First-principles data

According to r2SCAN, ScOI (Pmmn) has a clamped-ion dielectric permittivity ε(∞) of 4.50. According to r2SCAN, LiAlF4 (P4/mmm) has a calculated electronic band gap of 6.41 eV. At the r2SCAN level, CaPtP (calcium platinum phosphide) (I4_1md, No. 109) shows a calculated electronic band gap of 0.00 eV. At the HSE06 level, NaLaPdO3 (C2/m) shows a calculated electronic band gap of 2.22 eV. At the PBE0 level, VTlO2F2 (P2_1, No. 4) shows a calculated Eg (direct) of 4.31 eV, a bandgap calculated with spin–orbit coupling (SOC) of 4.16 eV and a crystal density of 5.28 g/cm³. At the r2SCAN level, Nb5Ge2B (I4/mcm, No. 140) shows a total magnetic moment per atom of 0.00 μ_B/atom. According to G0W0@r2SCAN, HgAsS3 (P-1) (start: r²SCAN) has a minimum direct G0W0 band gap (r2SCAN starting point) of 2.75 eV and a smallest vertical gap minus band gap by single-shot GW on r2SCAN orbitals of 0.38 eV. At the PBE, from the Fermi surface level, SrAuSb (strontium gold antimonide) (P-6m2, No. 187) shows a directionally averaged Drude plasma energy of 2.11 eV. According to r2SCAN, L21 InAu2Sc has a cell volume per atom of 19.1 A^3/atom. In the lab, it shows a volume of 18.73 Å³/atom (diffraction). According to r2SCAN+rVV10, aluminum phosphate (AlPO4) (C2/c, No. 15) has a formation enthalpy of -2.87 eV per atom. As measured, AlPO4 (phase not stated) has a formation enthalpy of -1733.8 kJ/mol (single crystal, 298 K). According to r2SCAN, from the optical spectrum, the Sr-Pd-Al compound Sr2Pd2Al (Fdd2, No. 43) has a free-carrier plasma frequency ωp of 2.48 eV. At the HSE06 level, Na3YF6 (Pna21) shows a calculated electronic band gap of 8.47 eV. At the r2SCAN level, L12 Pt3Fe shows a formation enthalpy of -0.30 eV per atom. When it is measured, the formation enthalpy is -82.6 kJ/mol (give or take 0.024). At the r2SCAN level, Li2PdF4 (lithium palladium fluoride) (C2/m, No. 12) shows a formation enthalpy of -2.39 eV per atom. At the r2SCAN level, AgHgCO3F (P1, No. 1) shows a formation enthalpy of -1.03 eV per atom. According to PBE, NbBi4 (P4/mcc) has a cell volume per atom of 31.3 A^3/atom.